Crystal, Space group, System, Functional, Mean atomic volume [Å3/atom], lab value
Li₂MnSeS, I2₁2₁2₁, -, DFT (r2SCAN), 20, -
TiMoBe₄, P3̄m1, -, DFT (r2SCAN), 11, -
Ce₃CuZn₂Al₃, P6̄2m, -, DFT (PBE), 21, -
LuMnAl, P4/nmm, -, DFT (r2SCAN), 20, -
Li3Ti4O9, Cm, -, DFT (r2SCAN), 10, -
AgFe₃Se₅, P1, -, DFT (r2SCAN), 24, -
KLi₂Be₃P₃, P6₃/mmc, -, DFT (r2SCAN), 18, -
TaVRe₂, Fm3̄m, -, DFT (r2SCAN), 15, -
BaWSiN₄, I4̄, -, DFT (PBE), 18, -
La2CoCrO6, P-1, -, r2SCAN+U, 12, -
Mn2CrO4, C2/c, -, r2SCAN+U, 11, -
MnNi2Cd, Fm-3m, -, DFT (r2SCAN), 14, -
K₂P₃, Fddd, -, r2SCAN+rVV10, 28, -
La2NiRuO6, R-3, -, DFT (r2SCAN), 12, La2NiRuO6 (P21/c): volume = 12.25 Å³/atom (diffraction)
Na₂Pb₂O₃, I2₁3, -, hybrid DFT (HSE06), 18, -
Li₂MgTiO₄, P2/c, -, DFT (r2SCAN), 9, -
UPtSi, Pnma, -, DFT (PBE), 19, -
AgS₂, Pa3̄, -, DFT (PBE), 20, -
Cs₃Co₂TaO₈, P3̄m1, -, r2SCAN+U, 18, -
TiCCl₅F₃, P1̄, -, r2SCAN+rVV10, 20, -
211 MAX phase Ta₂AlC, -, treated as non-magnetic, DFT (r2SCAN), 14, -
Hg₃MnSe₄, Pmn2₁, -, DFT (r2SCAN), 28, -
Cs₂Mn₂V₃O₁₁, Cm, -, r2SCAN+U, 19, -
CsNiCl₃ (cesium nickel chloride), Pm3̄m, -, r2SCAN+U, 24, "CsNiCl3 (P63/mmc): volume = 25.93 Å³/atom (100 K, diffraction)"
CaZn₂Bi₂, P3̄m1, -, r2SCAN+rVV10, 27, -
KAs₃O₄Cl₂, P1, -, r2SCANh, 22, -
Mg₂CoH₅ (magnesium cobalt hydride), I4mm, -, r2SCAN+rVV10, 8, -
BaCaThO₄, Cmc2₁, -, DFT (r2SCAN), 17, -
Ti₂Al₅Si, P4/mmm, -, DFT (PBE), 16, -
Co2TiSi, Fm-3m, -, DFT (PBE), 12, -
Pb2CdWO6, Pc, -, DFT (r2SCAN), 14, -
MnFeCl2F4, P-421m, -, r2SCAN+U, 15, -